According to BEEF-vdW, Cd$_6$S$_3$Se$_2$Te (space group P-4m2) has a V/N of 29.5 Å^3/atom.

Measurements on CdO (Fm-3m) find a volume of 12.94 Å³/atom (diffraction). At the WC level, wurtzite CdO (started as Cmc21) shows a V/N of 16.1 Å^3/atom.

According to LC-ωPBE, In3GaAs4 (space group P-4m2) (+0.75% biaxial strain in the (110) plane) has a V/N of 25.6 Å^3/atom.

According to HSE03, Ta$_3$W$_2$Mo (space group P4/mmm) has a V/N of 16.7 Å^3/atom.

At the DFT-r2SCAN level, ScZr2Si (space group I-4m2) shows a V/N of 20.0 Å^3/atom.

At the r²SCAN+D3(BJ) level, Ba$_2$SrCaO$_4$ (space group P2/m) shows a V/N of 18.0 Å^3/atom.

In the lab, unstrained AgCNS (C2/c) shows a volume of 18.00 Å³/atom (293 K, diffraction). According to MACE-MPA-0 (machine-learned potential), AgCNS (space group R3m) (+1% uniaxial strain along [1-100]) has a V/N of 23.3 Å^3/atom.

According to HISS, V$_2$GeSn (space group Pmm2) has a V/N of 18.8 Å^3/atom.

According to SevenNet-0 (machine-learned potential), Hf$_2$CoSn$_3$ (space group Cmmm) has a V/N of 23.2 Å^3/atom.

According to PBE0-1/3, Co4As4SeS3 (space group R3) has a V/N of 14.6 Å^3/atom.

At the DFT (LDA) level, half-Heusler MgNiSb (space group F-43m) shows a V/N of 17.8 Å^3/atom.

According to PET-OMat-S (machine-learned potential), B$_2$AsN (space group P-4m2) (at 2 GPa) has a V/N of 9.6 Å^3/atom.

According to SCAN, LiZrPdGa (space group F-43m) has a V/N of 15.5 Å^3/atom.

At the DFT-r2SCAN level, Zr2CdZn6 (space group P6/mmm) shows a V/N of 17.0 Å^3/atom.

At the DFT-HSE06 level, La2CdSi (space group Pmmm) shows a V/N of 27.7 Å^3/atom.

At the MACE-MPA-0 (machine-learned potential) level, Zn$_2$OS (space group I-42d) shows a V/N of 15.8 Å^3/atom.